How well do first-principles methods describe AsSe6IF6 (P2/c)?

Volume: calculated: r2SCAN+rVV10 21.98 Å³/atom | expt.: 22.54 Å³/atom (diffraction)